Simulation summary

calcite-type GaBO3 (R-3c); HSE06@PBE; calculated width of the largest electronic gap close to EF 6.042 eV; calculated energy gap between occupied and unoccupied states 6.042 eV
MoSSe (Pnma, orthorhombic), point defect V_S⁰, 24-atom simulation cell; optB88-vdW; calculated width of the largest electronic gap close to EF 0.222 eV; calculated energy gap between occupied and unoccupied states 0.222 eV; vs measured: MoSSe (P3m1): optical gap 1.78 eV (film, 1 layer, 0 K, photoluminescence of the neutral exciton)
Cd2HgZn2S5 (R3m, rhombohedral); PBE0; calculated width of the largest electronic gap close to EF 2.372 eV; calculated energy gap between occupied and unoccupied states 2.372 eV
ordered GeS0.25Te0.75 (Cm, monoclinic); r2SCAN meta-GGA; calculated width of the largest electronic gap close to EF 0.318 eV; calculated energy gap between occupied and unoccupied states 0.318 eV